Crystal, Symmetry, System, Functional, Remark, Result, expt.
cubic Cs2NaYbCl6, Fm-3m, -2.4% biaxial strain in the (001) plane, SOGGA11-X, 4f levels left out, calculated energy gap 8.52 eV, "Cs2NaYbCl6 (Fm-3m): optical gap = 4.12 eV (nanostructure, UV-vis absorption)"
triclinic C6H16Al2Cl4N2, P-1, at 1 GPa, r²SCAN+D3(BJ), without LO-TO splitting, ω_max(Γ) 3150 1/cm, -
monoclinic Mo2As3, C2/m, -1% uniaxial strain along [001], r²SCAN, -, electronic density of states near the Fermi level (within about 0.2 eV) 0.378 states/eV per atom; E_strained − E_unstrained 0.938 meV per atom; longitudinal stress in uniaxial tension (+) or compression (−) -1.662 GPa, -
monoclinic Ag7Zn3, C2/m, -, PET-OMat-S (machine-learned potential), -, volume per atom 16.9 Å^3/atom, -